With r2SCAN meta-GGA, we obtain for SiGe5N8 (space group Pm) a theoretical max. energy gap near E_F of 3.093 eV and a theoretical gap between the highest occupied and lowest unoccupied levels of 3.093 eV.
Calculations on substitutional selenium on the sulfur site (site 1 of 4) in Mo3WS8 (space group P-6m2) (1 in 24) with PBE0 yield a theoretical max. energy gap near E_F of 1.845 eV and a theoretical gap between the highest occupied and lowest unoccupied levels of 1.845 eV.
With HSE06+D3(BJ)-ATM, we obtain for Cu7InO4 (space group C2/m) a theoretical max. energy gap near E_F of 1.315 eV and a theoretical gap between the highest occupied and lowest unoccupied levels of 1.315 eV.
With DFT-LDA, we obtain for a neutral arsenic vacancy in aluminum arsenide (space group Cmc21) (under -1% of biaxial strain in the (10-10) plane, 32-atom cell) a theoretical max. energy gap near E_F of 0.627 eV and a theoretical gap between the highest occupied and lowest unoccupied levels of 0.000 eV. In the lab, undoped AlAs (F-43m) shows a band gap of 2.2 eV (0 K).
Calculations on 2H-molybdenum disulphide with HSE06 hybrid DFT yield a theoretical max. energy gap near E_F of 1.472 eV and a theoretical gap between the highest occupied and lowest unoccupied levels of 1.472 eV.
With PBEsol0, we obtain for substitutional phosphorus on the selenium site (site 2 of 3) in SnSSe (space group P3m1) (1 in 12) (remark: doubtful) a theoretical max. energy gap near E_F of 0.645 eV and a net spin magnetic moment per cell of 1 Bohr magnetons. Experimentally, SnSSe (alloy, P-3m1) has a band gap of 1.59 eV (nanostructure, diffuse reflectance).
With rSCAN, we obtain for substitutional tin on the gallium site (site 5 of 6) in Ga2PAs (space group Cm) (5.56% Sn) a theoretical max. energy gap near E_F of 1.355 eV and a theoretical gap between the highest occupied and lowest unoccupied levels of 0.000 eV. In experiments on undoped Ga2PAs (alloy, F-43m), the band gap is 2.0 eV (300 K).
Calculations on substitutional vanadium on the silicon site (site 1 of 2) in ZnMgSi2O6 (space group R3) (1 in 8) with r2SCAN meta-GGA yield a theoretical max. energy gap near E_F of 1.818 eV and a theoretical gap between the highest occupied and lowest unoccupied levels of 0.999 eV.
With r2SCAN meta-GGA, we obtain for Ge3Si5 (space group P1) a theoretical max. energy gap near E_F of 0.837 eV and a theoretical gap between the highest occupied and lowest unoccupied levels of 0.837 eV.
With GGA-PBE, we obtain for substitutional sulfur on the oxygen site (4-fold site) in monoclinic zirconium dioxide (space group P21/c) (1 in 16) a theoretical max. energy gap near E_F of 3.224 eV and a theoretical gap between the highest occupied and lowest unoccupied levels of 3.224 eV. Experimentally, undoped ZrO2 (P21/c) has a band gap of 5.5 eV.
Calculations on Bi substituting for Te (site 1 of 4) in Sb4SeSTe4 (space group P1) (1 in 12) with PBE+D3(BJ) yield a theoretical max. energy gap near E_F of 0.244 eV and a theoretical gap between the highest occupied and lowest unoccupied levels of 0.000 eV.
With HSE06@PBE, we obtain for a neutral oxygen vacancy (site 6 of 6) in AlGa3Mg2O8 (space group Cm) (28-atom cell) a theoretical max. energy gap near E_F of 2.548 eV and a theoretical gap between the highest occupied and lowest unoccupied levels of 2.548 eV.
Calculations on a neutral sulfur vacancy in wurtzite cadmium sulphide (space group P63mc) (36-atom cell) with DFT-LDA yield a theoretical max. energy gap near E_F of 1.590 eV and a theoretical gap between the highest occupied and lowest unoccupied levels of 1.590 eV. In the lab, undoped CdS (P63mc) shows a band gap of 2.42 eV.
With GGA-PBE, we obtain for CuPt-ordered AlGaAs2 (space group R3m) a theoretical max. energy gap near E_F of 0.680 eV and a theoretical gap between the highest occupied and lowest unoccupied levels of 0.680 eV.
Calculations on Zn3MgO4 (space group Pm) with GGA-PBEsol yield a theoretical max. energy gap near E_F of 1.221 eV and a theoretical gap between the highest occupied and lowest unoccupied levels of 1.221 eV. In the lab, Mg0.25Zn0.75O (alloy, wurtzite, P63mc) shows a band gap of 3.8 eV (film, 300 K, optical absorption).
With GGA-PBEsol, we obtain for substitutional tin on the indium site in Al2GaInO6 (space group R3) (1 in 4) a theoretical max. energy gap near E_F of 2.668 eV and a theoretical gap between the highest occupied and lowest unoccupied levels of 0.000 eV.
With rVV10, we obtain for MoWSeTe3 (space group P3m1) a theoretical max. energy gap near E_F of 0.599 eV and a theoretical gap between the highest occupied and lowest unoccupied levels of 0.599 eV.
Calculations on substitutional indium on the aluminum site in layered hexagonal aluminum nitride (1 in 16) with HSE06@PBE yield a theoretical max. energy gap near E_F of 4.220 eV and a theoretical gap between the highest occupied and lowest unoccupied levels of 4.220 eV. Experiment gives undoped AlN (2H, P63mc) a band gap of 6.2 eV (300 K).
Calculations on Sn2Ge2SSe3 (space group R3m) with GGA-PBEsol yield a theoretical max. energy gap near E_F of 0.375 eV and a theoretical gap between the highest occupied and lowest unoccupied levels of 0.375 eV.
With HSE06 hybrid DFT, we obtain for substitutional hafnium on the titanium site in TiSiC2 (space group R3m) (under -1% of biaxial strain in the (0001) plane (on the ordered crystal's own axes), 1 in 16) a theoretical max. energy gap near E_F of 2.092 eV and a theoretical gap between the highest occupied and lowest unoccupied levels of 2.092 eV.
With HSE06 hybrid DFT, we obtain for Mg4GeSnO8 (space group P3m1) a theoretical max. energy gap near E_F of 4.240 eV and a theoretical gap between the highest occupied and lowest unoccupied levels of 4.240 eV.
Calculations on a neutral bismuth-on-thallium antisite defect in thallium bismuth selenide (space group R-3m) (28-atom cell) with r2SCAN+rVV10 yield a theoretical max. energy gap near E_F of 0.401 eV and a theoretical gap between the highest occupied and lowest unoccupied levels of 0.000 eV.
Calculations on a neutral bismuth-on-selenium antisite defect in a sheet of Bi2Te2Se (35-atom cell) with revPBE yield a theoretical max. energy gap near E_F of 0.610 eV and a theoretical gap between the highest occupied and lowest unoccupied levels of 0.000 eV.
With PBEsol0, we obtain for cubic perovskite BZO a theoretical max. energy gap near E_F of 5.330 eV and a theoretical gap between the highest occupied and lowest unoccupied levels of 5.330 eV. In experiments on it, the band gap is 4.93 eV (powder, diffuse reflectance).
With HSE06@PBE, we obtain for neutral oxygen in an interstitial position in Be4CdS3Se2 (space group Cm) (30-atom cell) a theoretical max. energy gap near E_F of 2.676 eV and a theoretical gap between the highest occupied and lowest unoccupied levels of 2.676 eV.
With HSE06 hybrid DFT, we obtain for Nb substituting for Hf (next to 1 S and 5 Se) in a sheet of Hf2ZrS2Se4 (1 in 6) (remark: doubtful) a theoretical max. energy gap near E_F of 0.743 eV, a net spin magnetic moment per cell of 1 Bohr magnetons and a maximum spin magnetic moment on a single atom of 0.639 Bohr magnetons.
Calculations on a neutral phosphorus-on-aluminum antisite defect in CuPt-ordered AlInP2 (space group R3m) (28-atom cell) with HSE06@PBE yield a theoretical max. energy gap near E_F of 1.136 eV and a theoretical gap between the highest occupied and lowest unoccupied levels of 1.136 eV. Measurements on Al0.5In0.5P (alloy, F-43m) find a smallest direct gap of 2.61 eV (film, 6e+17 carriers per cm³, p-type cladding layer in laser structure, photoreflectance).
Calculations on a neutral magnesium-on-zinc antisite defect in ZnMgO2 (space group P4/mmm) (under -0.75% of biaxial strain in the (001) plane, 32-atom cell) with HSEsol yield a theoretical max. energy gap near E_F of 3.658 eV and a theoretical gap between the highest occupied and lowest unoccupied levels of 3.658 eV. When ZnMgO2 (alloy, P63mc) is measured, the band gap is 4.5 eV (film).
With PBE+D3, we obtain for a neutral O vacancy (site 2 of 3) in ZnSiO3 (space group P-1) (30-atom cell) a theoretical max. energy gap near E_F of 3.301 eV and a theoretical gap between the highest occupied and lowest unoccupied levels of 3.301 eV.
With r2SCAN+rVV10, we obtain for substitutional strontium on the barium site (site 1 of 2) in Ti2HfBa3O9 (space group Pmm2) (1 in 6) a theoretical max. energy gap near E_F of 2.630 eV and a theoretical gap between the highest occupied and lowest unoccupied levels of 2.630 eV.
With GGA-PBE, we obtain for a neutral In vacancy in InAl3O6 (space group R3) (40-atom cell) a theoretical max. energy gap near E_F of 3.409 eV and a theoretical gap between the highest occupied and lowest unoccupied levels of 0.024 eV.
With PBE0@PBE, we obtain for a neutral magnesium vacancy in chalcopyrite magnesium silicon nitride (32-atom cell) a theoretical max. energy gap near E_F of 2.441 eV, a theoretical gap between the highest occupied and lowest unoccupied levels of 1.786 eV, a net spin magnetic moment per cell of 2 Bohr magnetons and a maximum spin magnetic moment on a single atom of 0.164 Bohr magnetons. Measurements on undoped MgSiN2 (Pna21) find a band gap of 5.6 eV (X-ray emission and absorption).